DFT results

## Cs3RbSe2 (space group P-4m2)
r2SCAN+rVV10 results
volume per atom: 47.1 Å³/atom

## CdAl2O4 (space group #74)
PET-OMat-S (machine-learned potential) results
K0: 174 GPa

## Nb3Mo2Cu (space group P4/mmm)
HISS results
volume per atom: 16.0 Å³/atom

## Ru6Cd5P (space group Immm)
AM05 results
calculated energy gap: 0.00 eV

## MgCuCl3 (space group R-3)
PBEsol results
remark: doubtful
directional harmonic mean hole mass ⟨1/mh*⟩⁻¹: 4.733 m_e

## Sc4Bi3Se (space group #65), P = 4.5 GPa
mBEEF results
calculated energy gap: 0.00 eV

## Ca4SnGeSe6 (space group C2/m)
HSE06 results
calculated min. direct gap: 1.900 eV
directional harmonic mean hole mass ⟨1/mh*⟩⁻¹: 0.344 m_e

## Na2NiCrF7 (space group #74), ε_biax = -1.5% in the (001) plane
r²SCAN results
a-axis lattice constant: 7.033 Å
lattice constant b: 10.04 Å
lattice constant c: 7.470 Å
calculated density: 3.646 g/cm³
average nearest-neighbor distance ⟨dNN⟩: 1.986 Å
minimum first-shell coordination distance d_min of Cr: 1.900 Å
experiment: Na2NiCrF7 (Imma): a = 7.183, b = 10.224, c = 7.414 Å (powder, on the paper's own axes)

## Ti2Ni3Si4 (space group #164)
PBEsol results
near-Fermi-level density of states (DOS, window half-width ≈ 0.2 eV): 0.435 states/eV per atom

## Mn4Pt2CuAg (space group #21), ε_biax = +3% in the (001) plane
HSE06 results
near-Fermi-level density of states (DOS, window half-width ≈ 0.2 eV): 0.292 states/eV per atom
spin polarisation of the electronic states near the Fermi level: -1.90 %
maximum spin magnetic moment on a single atom: 4.340 μB

## WAu5 (space group #189), ε_biax = +2.4% in the (0001) plane
PET-OMAD-S (machine-learned potential) results
strain energy: 17.15 meV per atom
direction-averaged in-plane stress σip (positive for tension): 6.487 GPa

## ScMnPd2 (space group #123)
LDA results
volume per atom: 14.8 Å³/atom

## Pd3P2O8 (space group #2)
HSE06 results
elastic Debye temperature θD: 362.7 K

## LaAg2BiS4 (space group #10)
MACE-MPA-0 (machine-learned potential) results
K0: 57 GPa

## Sr2CuZn2Sb3 (space group #194), P = 1.5 GPa
HSE12 results
calculated min. direct gap: 0.361 eV

## VSeS (space group #6)
r2SCAN+D3(BJ) results
average V-site bond length (6 nearest neighbors): 2.420 Å

## BaAl2NbO6 (space group #121), P = 2 GPa
r²SCAN results
a-axis lattice constant: 5.223 Å
lattice constant c: 7.671 Å
calculated density: 6.035 g/cm³
average nearest-neighbor distance ⟨dNN⟩: 2.011 Å
minimum first-shell coordination distance d_min of O: 1.918 Å
longest O–neighbour distance in the first coordination sphere: 2.090 Å

## SiSe2 (space group #164)
r2SCAN+D4 results
median ħω of optical transitions: 5.496 eV

## SrHfS3 (space group #148)
TASK results
onset energy of strong light absorption (abs. coeff. 10/μm): 3.709 eV
R(589 nm): 16.14 %
n(589 nm): 2.343
optical extinction coefficient at a wavelength of 589 nm: 0.000
n(193 nm): 2.412
optical extinction coefficient at a wavelength of 193 nm: 0.989

## PbHg3SSe3 (space group #156), biaxially strained by -4.5% in the (0001) plane, cell otherwise fixed
vdW-DF results
strain energy: 38.47 meV per atom
direction-averaged in-plane stress σip (positive for tension): -4.365 GPa

## ZnInAsSe (space group #160)
HSE06 results
E_form: -0.58 eV/atom

## gamma-MoC (space group P-6m2), +1% uniaxial strain along [1-100]
BEEF-vdW results
volume per atom: 10.5 Å³/atom

## AgScSeTe (space group R3m)
PBEsol results
wavenumber of the lowest-lying optical phonon at the Brillouin zone centre (negative if imaginary): 66.52 cm-1

## Sc2GaAlN4 (space group I-4), +1.5% uniaxial strain along [110]
DSH results
calculated energy gap: 4.62 eV

## MnFeCo2Ni (space group #42)
vdW-DF2 results
near-Fermi-level density of states (DOS, window half-width ≈ 0.2 eV): 1.535 states/eV per atom
spin polarisation of the electronic states near the Fermi level: -19.63 %
maximum spin magnetic moment on a single atom: 2.061 μB

## Bi2Se2S (space group #160)
LDA results
remark: doubtful: the gap is so narrow that the bands may be inverted
directional harmonic mean hole mass ⟨1/mh*⟩⁻¹: 0.268 m_e

## BGa2Sb3As6 (space group #156)
r2SCAN+D3(BJ) results
calculated density: 5.149 g/cm³
average nearest-neighbor distance ⟨dNN⟩: 2.455 Å
a-axis lattice constant: 3.790 Å
lattice constant c: 25.01 Å
average B-site bond length (4 nearest neighbors): 2.236 Å

## PbSb2O6 (space group #162)
LDA results
remark: doubtful: it includes the strain energy of another functional's geometry
E_form: -1.71 eV/atom

## tetragonal SrSnO3 (space group #140), ε_biax = +3% in the (001) plane
r2SCAN+D3(BJ) results
volume per atom: 13.7 Å³/atom
experiment: unstrained SrSnO3 (Pnma): volume 13.13 Å³/atom (diffraction)

## LuPdAl (space group #62), +1.5% strain applied along the [001] axis
HSE06 results
near-Fermi-level density of states (DOS, window half-width ≈ 0.4 eV): 0.348 states/eV per atom
strain energy: 1.055 meV per atom
longitudinal stress in uniaxial tension (+) or compression (−): 1.091 GPa

## GeSi4C (space group Imm2), +1.6% uniaxial strain along [010]
PET-OMat-S (machine-learned potential) results
volume per atom: 17.3 Å³/atom

## Mg3Y4Ga (space group #123), ε_biax = +1.5% in the (001) plane
PET-OMat-S (machine-learned potential) results
volume per atom: 26.5 Å³/atom